{"formula": "SrAg3Ti4O12", "sg": "Im-3, No. 204", "xc": "r2SCAN", "K/μ": 1.89, "P-wave velocity V_P [km s⁻¹]": 7.70, "shear sound velocity [km s⁻¹]": 4.28, "mean sound velocity v_m [km s⁻¹]": 4.77, "T_Debye [K]": 638, "minimum phonon thermal conductivity [W m⁻¹ K⁻¹]": 1.8}
{"formula": "Mg2BiN", "sg": "R-3m", "xc": "r2SCAN", "mean Bader effective charge Q_B of Mg [e]": 1.66, "mean Bader effective charge Q_B of Bi [e]": -0.83, "mean Bader effective charge Q_B of N [e]": -2.50}
{"formula": "Sc6SnGe2Se3", "sg": "C2/m, No. 12", "xc": "r2SCAN", "electron occupation of the 3d subshell per scandium atom": 1.8, "centre of gravity of the occupied Sc 3d states with respect to the Fermi energy [eV]": -2.33, "electron occupation of the 5s subshell per tin atom": 1.4, "centre of gravity of the occupied Sn 5s states with respect to the Fermi energy [eV]": -7.31, "electron occupation of the 5p subshell per tin atom": 3.3, "centre of gravity of the occupied Sn 5p states with respect to the Fermi energy [eV]": -1.72}
{"formula": "Rb2NaPaS4", "sg": "P2/m, No. 10", "xc": "r2SCAN+rVV10", "effective hole mass along a direction tilted 4° from the normal to the a–b plane [m₀]": 1.4, "hole effective mass along the b axis [m₀]": 1.8, "hole eff. mass (4° from a) [m₀]": 5.5}
{"formula": "Sc6C2PSe3", "sg": "C2/m, No. 12", "xc": "r2SCAN", "DOS at E_F [per eV per atom]": 0.20}
{"formula": "Ta5Ga2C3", "sg": "R-3m", "xc": "r2SCAN", "remark": "metallic, and in good metals electrons carry most of the heat", "K/μ": 1.62, "P-wave velocity V_P [km s⁻¹]": 5.63, "shear sound velocity [km s⁻¹]": 3.28, "mean sound velocity v_m [km s⁻¹]": 3.63, "T_Debye [K]": 454, "minimum phonon thermal conductivity [W m⁻¹ K⁻¹]": 1.2}
{"formula": "spinel CaY2S4", "xc": "r2SCAN+rVV10 shifted to the HSE06 gap", "static index of refraction (electronic only)": 2.17, "high-frequency relative permittivity": 4.73, "index of refraction at 589 nm": 2.27, "Abbe's number": 17, "direct absorption edge (α = 1 μm⁻¹) [eV]": 3.79, "calculated absorption onset relative to the band gap [eV]": 0.28}
{"formula": "PdSb2F12 (palladium hexafluoroantimonate)", "sg": "P-1, No. 2", "xc": "r2SCAN+rVV10", "⟨V_Bader⟩(Pd) [Å^3]": 15.5, "⟨V_Bader⟩(Sb) [Å^3]": 8.4, "⟨V_Bader⟩(F) [Å^3]": 14.4}
{"formula": "CsNa2Be6(BO3)5", "sg": "C2", "xc": "r2SCAN", "electron DOS effective mass [m₀]": 0.58, "effective density of states at the conduction band edge at 300 K [cm^-3]": 1.1e+19, "E_CB2 − E_CB1 [eV]": 1.05, "m_h [m₀]": 11, "m*_DOS,h [m₀]": 9.4, "effective valence band density of states (300 K) [cm^-3]": 7.3e+20}
{"formula": "Ni2PaTeO8", "sg": "Cmmm", "xc": "r2SCAN+U", "DOS(E_F) (with SOC) [per eV per atom]": 0.24}
{"formula": "BaVMo2O8", "sg": "P-3m1, No. 164", "xc": "r2SCAN+U", "V magnetic moment [Bohr magnetons]": 2.01, "Mo magnetic moment [Bohr magnetons]": 0.11}
{"formula": "Y2RhGa8", "sg": "P4/mmm, No. 123", "xc": "r2SCAN", "imaginary dielectric function ε_2 (interband only) at 3 eV": 15, "imaginary dielectric function ε_2 (interband only) at 5 eV": 7.2}
{"formula": "Ti5BSb3", "sg": "P63/mcm, No. 193", "xc": "r2SCAN", "⟨V_Bader⟩(Ti) [Å^3]": 11.2, "⟨V_Bader⟩(B) [Å^3]": 14.1, "⟨V_Bader⟩(Sb) [Å^3]": 27.1}
{"formula": "Zr2BrCl5", "sg": "Amm2, No. 38", "xc": "r2SCAN+rVV10", "formation energy [eV per atom]": -2.02}
{"formula": "Sn2O(SO4) (ditin(II) oxide sulfate)", "sg": "P-421c, No. 114", "xc": "HSE06", "calculated E_gap [eV]": 4.59}
{"formula": "Mn2Ge", "sg": "P63/mmc", "xc": "r2SCAN", "Fermi-level DOS projected onto Mn 3d orbitals (per eV per Mn atom)": 0.44, "Fermi-level DOS projected onto Ge 4s orbitals (per eV per Ge atom)": 0.027, "Fermi-level DOS projected onto Ge 4p orbitals (per eV per Ge atom)": 0.20}
{"formula": "LiTiP2O7 (lithium titanium pyrophosphate)", "sg": "P21, No. 4", "xc": "r2SCAN+U", "conduction-band effective mass at 3° from the a axis [m₀]": 8.1, "electron mass parallel to the b-axis [m₀]": 26}
{"formula": "weberite-type Gd3NbO7", "sg": "Cmcm, No. 63", "xc": "r2SCAN shifted to the HSE06 gap", "refractive index at 589 nm for light polarized along a": 2.18, "index of refraction for b-polarized light (589 nm)": 2.18, "refractive index n_c at 589 nm": 2.14}
{"formula": "CsAlP2Se3S4", "sg": "C2, No. 5", "xc": "r2SCAN+rVV10", "electron effective mass [m₀]": 1.20}
{"formula": "YFeF6", "sg": "Fm-3m, No. 225", "xc": "r2SCAN+U", "spacing between the uppermost valence band and the next one of like spin [eV]": 0.00}
{"formula": "ZnGa2Te3Se", "sg": "P1", "xc": "r2SCAN+rVV10", "formation energy [eV per atom]": -0.51}
{"formula": "Fr2RuF6", "sg": "P-3m1, No. 164", "xc": "r2SCAN", "average volume per atom [Å3/atom]": 19.8}
{"formula": "C2H2K2N8O5", "sg": "Pnna, No. 52", "xc": "r2SCAN+rVV10", "average volume per atom [Å3/atom]": 11.8, "lab value": "volume 12.18 Å³/atom (153 K, diffraction)"}
{"formula": "C30H26F8S2", "sg": "P-1, No. 2", "xc": "r2SCAN+rVV10 shifted to the HSE06 gap", "refractive index at 589 nm for light polarized at 43° to a": 1.56, "n (λ = 589 nm, E at 38° to b)": 1.98, "n (λ = 589 nm, E at 52° to b)": 2.18}